Calculated properties

formula, symmetry, case, functional, remark, result, measured
Mg5AsP7, Cm, -, mTASK, -, CBM effective mass 0.31 mₑ, -
tetragonal CdCa4, I4/m, -, hybrid DFT (HSE06), -, min. optical phonon freq. at Γ (imag. as negative) 79.94 cm-1, -
cubic SnLa3O, Pm-3m, -1.6% biaxial strain in the (001) plane, hybrid DFT (HSE06), -, min. optical phonon freq. at Γ (imag. as negative) 94.82 cm-1, -
tetragonal Al2Os2YB, P4/mmm, -, PET-OMat-S (machine-learned potential), -, mean atomic volume 16.2 Å^3/atom, -
rhombohedral Sb, R-3m, +1.12% shear strain between [1-100] and [0001], PET-OMAD-S (machine-learned potential), without LO-TO splitting, highest phonon wavenumber at q = 0 (without LO–TO splitting) 134 cm-1, "unstrained Sb (R-3m): highest zone-centre phonon = 150.8 cm⁻¹ (single crystal, 290 K, femtosecond pump-probe reflectivity)"
monoclinic Pb3Zn2BaS6, C2/m, -, DFT (r2SCAN), doubtful, CBM effective mass 0.36 mₑ, -
tetragonal KHBr2, I4/mcm, -, hybrid DFT (HSE06), -, "calculated direct gap Eg,dir 5.725 eV", -
La3Rh2In3, P-62m, on the lattice of Sc3Rh2In3, DFT (r2SCAN), -, mean nearest-neighbor separation 2.798 Å; mean La-site bond distance (CN = 12) 3.048 Å, -